PBEsol run on WMoO4 in Cmmm, (010) surface, 10.5 Å film finished: calculated E_gap = 0.00 eV
PBE run on MgO6V2 (010) surface in C2/m, film 6.9 angstroms in thickness finished: calculated E_gap = 2.85 eV
RPBE run on Al4PtZn, (100)-cut slab, thickness ≈ 9 Å finished: calculated E_gap = 0.00 eV
r2SCAN+D3(BJ) run on S in P3121 finished: calculated E_gap = 2.03 eV [observed: S (Fddd): band gap 2.65 eV (298 K)]
LDA run on cuprite (Cu2O), (111) slab, film 7.5 angstroms in thickness finished: calculated E_gap = 0.73 eV [observed: bulk Cu2O (Pn-3m): band gap 2.17 eV (0 K)]
PBE run on Heusler Ag2InLi (110) surface, film 4.7 angstroms in thickness finished: calculated E_gap = 0.00 eV
HSE06 run on ordered InTe0.5Se0.5 in R3m, 2D form, N = 2 layers finished: calculated E_gap = 1.45 eV
GW (G₀W₀@PBE) run on AlGaIn2P4 in Pm finished: calculated E_gap = 1.99 eV [observed: Al0.25Ga0.25In0.5P (alloy, F-43m): band gap 2.25 eV (disordered alloy, at direct-indirect crossover composition)]
HSE06 run on Ge2BiSbTe5 in Cm, (010) surface, 9.2 Å film (remark: doubtful: the step to a band edge, which was taken from another method's bands, may not hold here) finished: calculated E_gap = 0.29 eV
HSE06@PBE run on BLiO2 (010) surface in P21/c, film 8.7 angstroms in thickness finished: calculated E_gap = 6.90 eV [observed: bulk BLiO2 (P21/c): optical gap 7.56 eV (vacuum-UV transmission cutoff)]
PBEsol run on Al3BiO6 in R3 finished: calculated E_gap = 2.65 eV
HSE06@PBE run on ordered MgS0.5Se0.5 in P3m1 finished: calculated E_gap = 3.67 eV